At the rVV10 level, C8H8ClNO6 [P-1] (pressure: 2 GPa) shows a mean atomic volume of 9 Å^3/atom. In experiments on C8H8ClNO6 (P-1) at ambient pressure, the volume is 10.37 Å³/atom (223 K, diffraction).

At the DFT-PBEsol level, Ca2LaNaSe4 [Cmmm] shows a mean atomic volume of 26 Å^3/atom.